First-principles data

DFT-r2SCAN gives NbMoS4 (Cm) a near-Fermi-level density of states (DOS, window half-width ≈ 0.2 eV) of 0.461 states/eV per atom. DFT-PBE predicts that L12 Ni3Fe (Pm-3m) has a near-Fermi-level density of states (DOS, window half-width ≈ 0.4 eV) of 0.848 states/eV per atom, a spin polarization P close to the Fermi level of -59.58 % and a maximum local spin moment of 2.959 Bohr magnetons. Measurements on it find an ordered moment of 2.97 μB (Cu3Au type, for Fe, ordered, neutron diffraction). DFT-PBE predicts that Pd substituting for Pt in PtZnSn2 (P-3m1) (1 in 9) has an energy of substitution of 0.21 eV. RPBE gives Ni2SeS (P-6m2) a near-Fermi-level density of states (DOS, window half-width ≈ 0.2 eV) of 0.682 states/eV per atom and a Fermi velocity averaged over the Fermi surface of 3.485 10⁵ m/s. SevenNet-0 (machine-learned potential) predicts that Cs6OCl4 (R-3c) has an atomic volume of 41.1 Å3/atom. Experimentally, it has a volume of 38.18 Å³/atom (diffraction). DFT-PBEsol predicts that AlAuLi2As2 (R3m) has a calculated bandgap energy of 0.00 eV. DFT (LDA) gives SnGeSe4 (C2/m) an atomic volume of 23.3 Å3/atom. DFT (LDA) gives the (100) surface of IrPtSi2 (Pmn21) (7.1 Å film) a near-Fermi-level density of states (DOS, window half-width ≈ 0.4 eV) of 0.443 states/eV per atom. WC predicts that the (001) surface of C54 TiSi2 (Fddd) (10.7 Å film) (remark: doubtful: it includes the strain energy of another functional's geometry) has a specific surface energy of 2.12 J/m². HSEsol gives the (100) surface plane of trirutile MgSb2O6 (slab thickness = 9.4 Å) a calculated E_g^dir of 3.363 eV. In experiments on bulk MgSb2O6 (P42/mnm), the optical gap is 4.3 eV (powder, optical). DFT-r2SCAN gives a neutral F interstitial in NaRbH2O2 (Pm) (+1% biaxial strain in the (001) plane of the ordered structure, 36-atom supercell) a total spin moment per cell of 1 Bohr magnetons and a maximum local spin moment of 0.064 Bohr magnetons. DFT-PBEsol predicts that the (110) surface plane of MoTiN (I41md) (slab thickness = 5.9 Å) has a specific surface energy of 2.94 J/m². GFN1-xTB (tight binding) gives zinc blende SiSn a Γ-point frequency of the computational cell's topmost phonon branch of 360.5 1/cm. revPBE predicts that the (001) surface plane of Cd2P3I (C2/c) (slab thickness = 14.7 Å) (remark: doubtful: it includes the strain energy of another functional's geometry) has a specific surface energy of 0.58 J/m². DFT-PBE predicts that α-PbCsI3 has a directional harmonic mean hole mass ⟨1/m_h*⟩⁻¹ of 0.156 m_0. DFT-PBEsol gives bcc Fe (Im-3m) a near-Fermi-level density of states (DOS, window half-width ≈ 0.4 eV) of 0.937 states/eV per atom, a spin polarization P close to the Fermi level of 34.61 % and a maximum local spin moment of 2.090 Bohr magnetons. Measurements on it find an ordered moment of 2.175 μB (α, for Fe, 300 K, spin moment).